Simulation summary

| compound | symmetry | case | functional | remark | result | experiment |
|---|---|---|---|---|---|---|
| MgPb3O4 | P4mm | - | HSE06 hybrid DFT | - | calculated widest gap near the Fermi level 2.466 eV; calculated gap between filled and empty levels 2.466 eV | - |
| rhombohedral Ti2Pt2AlP | No. 160 | Ir substituting for Pt (next to 1 Al, 3 P and 4 Ti), 1 in 8 | GGA-PBE | doubtful: a missing or small moment may come from starting with too little spin, or none | calculated widest gap near the Fermi level 0.601 eV | - |
| Ba2ScTaO6 | P4/mmm | neutral Sc-on-Ba antisite, 30-atom cell | DFT-LDA | - | calculated widest gap near the Fermi level 2.107 eV; calculated gap between filled and empty levels 0.000 eV | undoped Ba2ScTaO6 (Fm-3m): band gap 4.66 eV (powder, diffuse reflectance) |
| rhombohedral Sc2In2AlN5 | No. 160 | - | r2SCAN meta-GGA | - | calculated widest gap near the Fermi level 2.181 eV; calculated gap between filled and empty levels 2.181 eV | - |